[DFT-LDA] MoSe2 (No. 166): lowest zone-centre optic mode frequency (negative when imaginary) = 160.1 cm^-1
[r2SCAN+D3(BJ)-ATM] Cs3KAg2P2 (No. 6): computed VBM–CBM gap = 1.2 eV
[r2SCAN meta-GGA] AlBAs2 (No. 115), under biaxial strain of +1% in the (001) plane, other dimensions fixed: computed minimum direct band gap = 0.990 eV
[DFT (PBEsol)] La2Cu2GeZn (No. 187): heat of formation = -0.4 eV atom⁻¹
[r2SCAN meta-GGA] B19 TiPt (No. 51): near-Fermi-level density of states (DOS, window half-width ≈ 0.2 eV) = 0.874 states/eV per atom, average Fermi velocity = 3.601 10⁵ m/s
[r2SCAN meta-GGA] Na2SrPbBr6 (No. 146): average electron effective mass = 1.17 m₀
[DFT (PBEsol)] Ba2TeCl2 (No. 164): volume = 36 A^3/atom
[DFT (PBEsol)] zinc-blende CdSe (No. 216), [110] axis strained uniaxially by -1.5%: volume = 28 A^3/atom; vs experiment: unstrained CdSe (P63mc): volume = 28.05 Å³/atom (diffraction)
[PET-OMat-S (machine-learned potential)] MnPt5 (No. 65), under biaxial strain of +2% in the (010) plane, other dimensions fixed: energy relative to the unstrained structure = 16.50 meV/atom, average in-plane stress (tensile positive) = 8.177 GPa
[GLLB-SC] SrHOI (P63mc): computed minimum direct band gap = 6.349 eV
[DFT (PBEsol)] CdHgIn2F10 (No. 2): computed minimum direct band gap = 2.221 eV
[DFT-LDA] Cu2GaAlS4 (I-4): heat of formation = -0.8 eV atom⁻¹
[r2SCAN meta-GGA] CoPt8 (No. 139), 10 GPa: volume change = -3.464 %
[HSE06 hybrid DFT] CuCd2GaTe4 (No. 121): computed VBM–CBM gap = 1.3 eV
[DFT (PBEsol)] CaBr3 (No. 2) (remark: without LO-TO splitting): highest Γ-point phonon frequency = 235 cm^-1
[HSE06 hybrid DFT] KZnSO4F (No. 15): average K-site bond length (5 nearest neighbors) = 2.665 Å